crystal & space group & case & measured & method & remark & result \\
\hline
Sc2ZrAl6 & P6/mmm & - & - & HISS & - & electronic density of states near the Fermi level (within about 0.2 eV) 0.267 states/eV per atom \\
WAlB4 & P6/mmm & - & - & MACE-MPA-0 (machine-learned potential) & without LO-TO splitting & highest phonon wavenumber at q = 0 (without LO–TO splitting) 872 cm-1 \\
Ga4BAs4Sb & R3m & - & - & r2SCAN & - & volume per atom 22.1 Å³/atom \\
Ca4Zr3PbO12 & Im-3m & - & - & r²SCAN+rVV10 & - & volume per atom 14.0 Å³/atom \\
h-BN & - & - & volume = 9.04 Å³/atom (diffraction) & LDA & - & volume per atom 8.5 Å³/atom \\
HfSH2 & Pmn21 & on the lattice of HfSeH2 & - & r2SCAN & - & lowest zone-center optical phonon frequency (negative if imaginary) 62.87 cm-1 \\
InGa3Sb4 & P-4m2 & - & - & PBEsol & - & ΔHf -0.10 eV atom⁻¹ \\
Ge2TiCl8 & C2/m & - & - & LDA & - & lowest zone-center optical phonon frequency (negative if imaginary) -29.45 cm-1 \\
CrNi4 & I4/m & - & - & PET-OMat-S (machine-learned potential) & - & bulk modulus K 207 GPa \\
Y2Se2S & P-1 & - & - & PBEsol & - & ΔHf -1.98 eV atom⁻¹ \\
AgAlSiTe2Se2 & C2 & - & - & TASK & doubtful & average electron effective mass 0.69 m0 \\
TiSe2 & P63mc & +0.8% biaxial strain in the (0001) plane & - & r²SCAN+D3(BJ) & - & electronic density of states near the Fermi level (within about 0.2 eV) 0.260 states/eV per atom; strain energy Es 1.323 meV per atom; mean biaxial stress (tension positive) 1.133 GPa \\
TaPt2 & Cmcm & +4.5% shear strain between [001] and [100] & - & r2SCAN & - & nearest-neighbor distance averaged over all atoms 2.690 Å; shortest Pt nearest-neighbour distance 2.690 Å; longest Pt–neighbour distance in the first coordination sphere 3.189 Å \\
BaSr2SnC & P4/mmm & - & - & r²SCAN-L & - & electronic density of states near the Fermi level (within about 0.2 eV) 1.145 states/eV per atom \\
chalcopyrite CdSiAs2 & I-42d & - & - & r2SCAN & - & elastic constant C44 47.81 GPa; isotropic Poisson ratio (VRH) 0.284; longitudinal sound velocity vl (polycrystalline) 4.788 km s⁻¹; polycrystalline transverse sound velocity 2.632 km s⁻¹; elastic Debye temperature θD 302.9 K \\
Zn2STe & P3m1 & +2.4% biaxial strain in the (11-20) plane & - & PET-OMat-S (machine-learned potential) & without LO-TO splitting & highest phonon wavenumber at q = 0 (without LO–TO splitting) 293 cm-1 \\
LiICl2 & P63/mmc & - & - & HSE06 & - & calculated minimum direct band gap 1.925 eV; reciprocal of the direction-averaged inverse hole effective mass 0.926 m0 \\
TiSn & P6/mmm & - & - & PBEsol & - & volume per atom 21.8 Å³/atom \\
Hf4TaW3Si4 & I-42m & -1.5% biaxial strain in the (001) plane & - & r2SCAN & doubtful & electronic density of states near the Fermi level (within about 0.4 eV) 0.425 states/eV per atom \\
RbLiTe & P4/nmm & - & - & M08-HX & - & calculated band-gap energy 4.73 eV \\
Hf4BN3 & Pm-3m & - & - & mBEEF & - & electronic density of states near the Fermi level (within about 0.2 eV) 0.264 states/eV per atom \\
Sr2Mn2OTe2F2 & I4/mmm & - & - & PBEsol+SOC & - & largest single-site spin moment (m_max) 4.141 μB; largest magnitude of the atomic orbital moment μL 0.002 μB \\
Ta3W2Ti & Cmm2 & - & - & HSE06 & - & volume per atom 17.1 Å³/atom \\
Cu2CdSnSe3Te & Cm & -1.5% biaxial strain in the (010) plane, other dimensions held & - & r2SCAN & - & lowest zone-center optical phonon frequency (negative if imaginary) 42.80 cm-1 \\